## Co₂NiCu in R3m, under biaxial strain of +2.4% in the (101̄0) plane, other dimensions fixed
r²SCAN results
net magnetic moment: 1.06 μB per atom

## α-GeTe in R3m
GLLB-SC results
calculated smallest direct gap: 0.820 eV

## In₃GaN₄ in Pm, +1% (010) biaxial strain
PET-MAD-S 1.6+D3(BJ) (machine-learned potential) results
volume: 14.5 Å³ per atom

## Ni2Cu3 in C2/m, +2% biaxial strain in the (001) plane
PBEsol results
calculated band gap: 0.00 eV

## Ti₂MoC₂Si in P6₃mc
LAK results
density of states within about 0.4 eV of the Fermi level: 0.317 states/eV per atom

## BaPbHf₂O₆ in P4/mmm
PBE results
volume: 14.5 Å³ per atom

## rock salt GdBi, -0.8% (111) biaxial strain
PBEsol results
net magnetic moment: 3.49 μB per atom

## M'-type YTaO₄, uniaxial [010] strain of -0.5%
PET-OMAD-S (machine-learned potential) results
volume: 12.1 Å³ per atom
experimental value: unstrained YTaO4 (P2/c): volume 12.21 Å³/atom (diffraction)

## cubic In₂Ge₂O₇
r²SCAN results
calculated smallest direct gap: 2.131 eV
experimental value: In2Ge2O7 (C2/m): band gap 4.43 eV

## Ga₆BAs₃Sb₄ in R3m
PET-OMat-S (machine-learned potential) results
remark: without LO-TO splitting
highest zone-center phonon frequency: 574 cm⁻¹

## Cd₂SSe in R3m, under biaxial strain of -3% in the (0001) plane, other dimensions fixed
PBEsol results
remark: without LO-TO splitting
highest zone-center phonon frequency: 290 cm⁻¹

## HfCoIrSi2 in Cmme
r²SCAN results
calculated band gap: 0.00 eV

## InAlP2 in P-4m2, -0.5% biaxial strain in the (001) plane
GFN1-xTB (tight binding) results
volume: 23.7 Å³ per atom

## Zr₃TiN₂ in Pm, under biaxial strain of +2.4% in the (010) plane, other dimensions fixed
rev-vdW-DF2 results
density of states within about 0.4 eV of the Fermi level: 0.547 states/eV per atom

## Ag₄ClI₃ in P3m1
PBE0@PBE results
calculated smallest direct gap: 2.829 eV

## PtTe₂, 2D sheet, uniaxial ε = +2.25% along the shortest lattice translation
r²SCAN results
remark: doubtful
mean electron effective mass: 0.39 electron masses